Calculated properties

Calculations on ZrFe3B2 (zirconium iron boride) (space group P6/mmm, No. 191) with GGA-PBE yield a heat of formation of -0.47 eV atom⁻¹. Calculations on Li2ZnS2 (lithium zinc sulfide) (space group P3m1, No. 156) with AFQMC on cohesion (with the RPA's size correction) yield an atomisation energy per atom calculated with AFQMC of 3.43 eV atom⁻¹ and a correlation share of E_coh of 33 %. Calculations on FeZn3Se3S (space group Pmm2, No. 25) with HSE yield a calculated band gap of 2.46 eV. With r2SCAN+rVV10, we obtain for Hg2SeO2F2 (space group P2/c, No. 13) an average volume per atom of 17.3 Å³ per atom. Calculations on TlB2F7 (space group Pa-3) with r²SCAN yield a density of 4.04 g cm⁻³, an energy above the convex hull of competing phases of 23 meV atom⁻¹ and a cohesive energy (E_coh) of 4.94 eV atom⁻¹. With r²SCAN, we obtain for CaFeO4B (space group Ama2, No. 40) a net spin moment of 0.00 μB/atom. With r2SCAN+U+rVV10, we obtain for Ba4MnCrO4(CO3)2 (space group C2) (remark: the magnetic order is undecided) a net spin moment of 0.06 μB/atom. With r2SCAN+D4, we obtain for 3R-NbSe2 a density of 6.09 g cm⁻³, an energy above the convex hull of competing phases of -57 meV atom⁻¹ and a DOS(E_F) of 0.35 per eV per atom. In experiments on NbSe2 (hexagonal, P63/mmc), the density is 6.3 g/cm³ (298 K). With r²SCAN, we obtain for Bi2CuMnO6 (bismuth copper manganese oxide) (space group P1, No. 1) a net spin moment of 0.20 μB/atom. Calculations on V2FeBeP2 (vanadium iron beryllium phosphide) (space group Pccm, No. 49) with r2SCAN+rVV10 yield an average volume per atom of 11.1 Å³ per atom. Calculations on Ba2Cu9S8 (barium copper sulfide) (space group Immm, No. 71) (no spin) with r²SCAN yield a density of 5.39 g cm⁻³, a cohesive energy (E_coh) of 3.99 eV atom⁻¹ and a DOS(E_F) of 0.31 per eV per atom. Calculations on Cs2TlCl3 (space group P-3m1) with HSE yield a calculated lowest direct bandgap of 5.14 eV. With r²SCAN, we obtain for LiMnAuAl intermetallic (space group F-43m, No. 216) a heat of formation of -0.44 eV atom⁻¹. With r²SCAN, we obtain for Fe5RhSi2 (iron rhodium silicide) (space group P-4m2, No. 115) a maximum on-site magnetic moment of 2.82 μ_B, a magnetization of 1.48 T, a magnitude of the spin polarization at the Fermi level of 23 % and an energy of the lowest non-ferromagnetic order relative to the ferromagnetic state of 88 meV per magnetic atom. With r²SCAN, we obtain for KNiF5 (space group P21) an average volume per atom of 13.2 Å³ per atom. With r²SCAN, we obtain for SrBr2 (strontium bromide) (space group C2/m, No. 12) a heat of formation of -2.40 eV atom⁻¹. Measurements on SrBr2 (P4/n) find a formation enthalpy of -717.6 kJ/mol (298 K). With HSE, we obtain for Rb2TlGaF6 (space group Fm-3m) a calculated band gap of 5.69 eV. With HSE, we obtain for HfNbI5 (hafnium niobium iodide) (space group P-1, No. 2) a calculated lowest direct bandgap of 1.79 eV. With r2SCAN+rVV10, we obtain for Eu4P2O (space group I4/mmm) a maximum on-site magnetic moment of 6.79 μ_B, a magnetization of 1.94 T, a magnitude of the spin polarization at the Fermi level of 91 % and an energy of the lowest non-ferromagnetic order relative to the ferromagnetic state of 14 meV per magnetic atom. Calculations on NiFe2TiO6 (nickel iron titanium oxide) (space group R3, No. 146) with GGA-PBE yield a heat of formation of -1.63 eV atom⁻¹. With r²SCAN, we obtain for Rb5K2Pb8 (space group R-3m) an average volume per atom of 44.1 Å³ per atom. With constrained RPA (on PBEsol's bands without spin), we obtain for KCu2AuF8 (space group C2/m) (bands: pbesol) a U_cRPA (frontier d bands) of 2.7 eV, a U/W for the frontier d manifold in the constrained random-phase approximation of 2.01 and a ratio of the intersite electron-transfer energy cost to the hopping-induced orbital broadening of 1.90. With HSE, we obtain for Na2ZnSe2 (sodium zinc selenide) (space group Ibam, No. 72) a calculated lowest direct bandgap of 2.82 eV, a density of 3.73 g cm⁻³ and an energy above the convex hull of competing phases of 5 meV atom⁻¹. In experiments on it, the band gap is 2.9 eV (powder, diffuse reflectance). With r²SCAN, we obtain for Ce2Rh2In intermetallic (space group P4/mbm, No. 127) a net spin moment of 0.09 μB/atom.